Simulation summary

CdO (Fm-3m)
functional: r2SCANh
volume: 13 Å^3/atom
experimental value: volume 12.95 Å³/atom (diffraction)